Calculated properties

With PET-OMAD-S (machine-learned potential), we obtain for the (112̄0) rhombohedral arsenic surface (d_slab = 17.1 Å) a γ_surf of 0.64 J m⁻².
Calculations on the (100) GeHgSe₂ surface (Pmn2₁) (d_slab = 5.9 Å) with PET-OMAD-S (machine-learned potential) yield a γ_surf of 0.40 J m⁻².
With GGA-PBE, we obtain for the (110) β-AlPt surface (d_slab = 8.7 Å) (remark: doubtful: it includes the strain energy of another functional's geometry) a γ_surf of 1.06 J m⁻².
Calculations on Zr2N (P42/mnm) with GGA-PBE yield an electronic density of states near the Fermi level (within about 0.4 eV) of 0.504 states/eV per atom.
Calculations on the (100) surface of HfO2 (Pca21) (10.4 Å film) with revTPSS yield a calculated energy gap of 4.38 eV. Experimentally, bulk HfO2 (monoclinic, P21/c) has a band gap of 5.7 eV.
Calculations on AlN₃Y₂ (R3) with GGA-PBE (remark: doubtful: it includes the strain energy of another functional's geometry) yield an enthalpy of formation of -1.33 eV per atom.
Calculations on a (111)-oriented film of Cu₃Ni (~8 Å thick, outermost Cu replaced by Pt) with GGA-PBEsol yield a work function φ of 5.66 eV.
Calculations on B₂SiV₅ (I4/mcm) with PET-OMAD-S (machine-learned potential) yield an enthalpy of formation of -0.74 eV per atom.
Calculations on LaCuOS (P4/nmm) with r²SCAN yield a mean atomic volume of 16.9 Å3/atom. Measurements on LaCuOS (P4/nmm) find a volume of 17.00 Å³/atom (diffraction).
Calculations on the (100) surface of NbReSi4 (C2/m) (11.9 Å film) with GGA-PBEsol yield a work function φ of 4.99 eV.
Calculations on TiO₂ (titania) (P3₂21) with GGA-PBE yield a maximum zone-centre phonon frequency ω_max of the modelled cell of 952.8 cm-1.
Calculations on Ge₅SSeTe₃ (Cm) with HSE yield a calculated direct gap E_g,dir of 0.974 eV.
With PET-OMat-S (machine-learned potential), we obtain for the (100) Co₆Pd surface (C2/m) (d_slab = 3.9 Å) a γ_surf of 2.56 J m⁻².
Calculations on the (010) surface of GeSi2N4 (P21/m) (7.4 Å film) with GGA-PBEsol yield a conduction band minimum below the vacuum level of 4.80 eV.
Calculations on bromine replacing sulfur in a sheet of SnS₂ (tin(IV) sulfide) (1 out of 24) with GGA-PBE yield a calculated largest gap near E_F of 1.533 eV and a calculated electronic gap between occupied and empty levels of 0.000 eV.
Calculations on the (010) surface of ZrPtGe2 (Pmn21) (6.2 Å film) with GGA-PBEsol yield a work function φ of 3.95 eV.
Calculations on the (101̄0) GeHfMn surface (P6̄2m) (d_slab = 22.6 Å) with GGA-PBEsol yield an electronic density of states near the Fermi level (within about 0.2 eV) of 0.895 states/eV per atom and a maximum local spin moment of 2.756 μ_B.
With optB88-vdW, we obtain for a sheet of ScSbSTe2 (R3m) (1 layer) an enthalpy of formation of -0.79 eV per atom.
Calculations on the (001) B1 zinc(II) oxide surface (d_slab = 10.8 Å) with HSE06@PBE yield a calculated energy gap of 2.34 eV. In experiments on bulk ZnO (phase not stated), the band gap is 3.4 eV (Zn-excess phosphor).
Calculations on the (11-20) surface of Pb2CGe (R3m) (6.2 Å film) with GGA-PBEsol (remark: doubtful: the cells may differ in a second way, such as a distortion that only some of them made, so their differences needn't come from the stated change) yield an electronic density of states near the Fermi level (within about 0.2 eV) of 0.381 states/eV per atom.
Calculations on the (100) Al₄MoTi surface (P2/m) (d_slab = 6.1 Å) with GGA-PBE yield a γ_surf of 1.65 J m⁻².
With HSEsol, we obtain for Sr3AsBr3 (Pm-3m) a calculated largest gap near E_F of 2.221 eV and a calculated electronic gap between occupied and empty levels of 2.221 eV.
With MACE-MPA-0+D3(BJ) (machine-learned potential), we obtain for a neutral native aluminum interstitial in Al₅InSb₆ (C222) (24-atom cell, μ_i = μ_i(pure element)) a formation energy of 1.48 eV.
Calculations on the (001) rocksalt hafnium mononitride surface (d_slab = 6.8 Å) with GGA-PBE yield an electronic density of states near the Fermi level (within about 0.2 eV) of 0.341 states/eV per atom.
Calculations on a 2D sheet of HSi₄ with GGA-PBEsol yield a conduction band minimum below the vacuum level of 3.89 eV.
With r²SCAN, we obtain for the (001) HfMoN₂O₂ surface (C2/m) (d_slab = 13.0 Å) a γ_surf of 0.67 J m⁻².
Calculations on Ge₂Si₂TiZr (P2) with GGA-PBEsol yield a mean atomic volume of 15.9 Å3/atom.
With SevenNet-0+D3(BJ) (machine-learned potential), we obtain for O₁₂Si₃SnTi₂ (P1) an enthalpy of formation of -2.65 eV per atom.
With GGA-PBE, we obtain for Bi₂Hf₃W₃ (R32) a unit-cell edge length a of 7.600 Å, a lattice parameter c of 9.532 Å, a D_calc of 15.72 g/cm3, an average nearest-neighbor distance of 2.782 Å and an avg. distance from Bi to its 12 NNs of 3.032 Å.
With r²SCAN, we obtain for C₂VW (Pmm2) (remark: doubtful) an electronic density of states near the Fermi level (within about 0.4 eV) of 0.601 states/eV per atom.
With MACE-MPA-0 (machine-learned potential), we obtain for NaSbO₂ (sodium antimonite) (C2/c) an arithmetic mean of the Voigt and Reuss shear moduli of 18.81 GPa, an aggregate Young's modulus Y (VRH) of 48.21 GPa, a Voigt-Reuss-Hill Poisson ratio ν_VRH of 0.282, a longitudinal wave speed c_L in a polycrystal of 3.682 km/s, a polycrystalline transverse sound velocity of 2.030 km/s and an elastic-constant Debye temperature T_D of 266.9 K.
Calculations on the (001) surface of rock-salt TiN (Fm-3m) (14.7 Å film) with GGA-PBEsol yield a γ_surf of 1.55 J m⁻².